Simulation summary

DFT (PBEsol) gives monoclinic Gd2O3 [C2/m, no. 12] (remark: without LO-TO splitting) a top optical phonon of 578 cm-1. In the lab, Gd2O3 (Ia-3) shows a highest zone-centre phonon of 569 cm⁻¹ (powder, Raman).
hybrid DFT (HSE06) gives TaV2N3 [P4/mmm] (on the lattice of TaNb2N3) (remark: doubtful; without LO-TO splitting) a top optical phonon of 474 cm-1.
DFT (PBEsol) gives PdSn2 [Fm-3m] (remark: without LO-TO splitting) a top optical phonon of 142 cm-1.
PET-MAD-S 1.6 (machine-learned potential) gives TaK2FrO4 [I-42m, no. 121] (remark: without LO-TO splitting) a top optical phonon of 833 cm-1.
Stillinger-Weber (force field) predicts that Zn2STe [P3m1] (remark: without LO-TO splitting) has a top optical phonon of 439 cm-1.
SevenNet-0 (machine-learned potential) predicts that Na2AcScSe4 [P2/m] (remark: without LO-TO splitting) has a top optical phonon of 198 cm-1.
DFT (PBEsol) predicts that ordered MgS0.8Te0.2 [I-4m2, no. 119] (under biaxial strain of +1% in the (001) plane) (remark: without LO-TO splitting) has a top optical phonon of 372 cm-1.
DFT (PBEsol) predicts that AuAgIn2O4 [P-6m2] (at 4 GPa) (remark: without LO-TO splitting) has a top optical phonon of 669 cm-1.
DFT (PBEsol) gives B2PSb [P-4m2, no. 115] (remark: without LO-TO splitting) a top optical phonon of 702 cm-1.
hybrid DFT (HSE06) predicts that fluorite-type In2Au (under uniaxial strain of -0.75% in the [110] direction) (remark: without LO-TO splitting) has a top optical phonon of 119 cm-1.
DFT (r2SCAN) predicts that Ge5Si7 [P3m1, no. 156] (remark: without LO-TO splitting) has a top optical phonon of 491 cm-1.
DFT-LDA predicts that ZnTe [P6422, no. 181] (under uniaxial strain of +1.5% in the [0001] direction) (remark: without LO-TO splitting) has a top optical phonon of 202 cm-1. Measurements on unstrained ZnTe (zinc blende, F-43m) find a highest zone-centre phonon of 177 cm⁻¹ (single crystal, 300 K, off-resonance Raman).
DFT (PBEsol) predicts that GaVO3 [R-3, no. 148] (at the lattice parameters of VAlO3) (remark: without LO-TO splitting) has a top optical phonon of 737 cm-1.
DFT (PBEsol) predicts that Cu4CdZnO6 [Pmm2, no. 25] (remark: without LO-TO splitting) has a top optical phonon of 553 cm-1.
hybrid DFT (HSE06) predicts that Hf2BiNaO6 [Imm2, no. 44] (remark: without LO-TO splitting) has a top optical phonon of 804 cm-1.
DFT (r2SCAN) gives GaAl3S3Se3 [R3, no. 146] (remark: without LO-TO splitting) a top optical phonon of 364 cm-1.
DFT (PBEsol) gives PdHf8 [I4/mmm, no. 139] (P = 3 GPa) (remark: without LO-TO splitting) a top optical phonon of 151 cm-1.
PET-OMAD-S (machine-learned potential) gives MoV4 [R-3m, no. 166] (P = 12 GPa) (remark: without LO-TO splitting) a top optical phonon of 285 cm-1.
DFT (PBEsol) predicts that Mn2VO4 [C2/m] (remark: not the ground state; without LO-TO splitting) has a top optical phonon of 623 cm-1.
DFT (PBEsol) gives wolframite-type MoNiO4 [P2/c, no. 13] (+2.4% strain along the [100] axis, no transverse cell relaxation) (remark: not the ground state; without LO-TO splitting) a top optical phonon of 771 cm-1. As measured, unstrained MoNiO4 (P2/c) has a highest zone-centre phonon of 852 cm⁻¹ (polycrystal, 295 K, Raman spectroscopy).
DFT (r2SCAN) gives BSbO4 [F-43m, no. 216] (remark: without LO-TO splitting) a top optical phonon of 1144 cm-1.
rVV10 predicts that LaHAt2 [P63/mmc, no. 194] (remark: without LO-TO splitting) has a top optical phonon of 815 cm-1.
DFT (PBEsol) predicts that SrSbS2Cl [C2/m, no. 12] (remark: without LO-TO splitting) has a top optical phonon of 319 cm-1.
hybrid DFT (HSE06) predicts that Sr2N2Cl [C2/c, no. 15] (remark: without LO-TO splitting) has a top optical phonon of 1312 cm-1.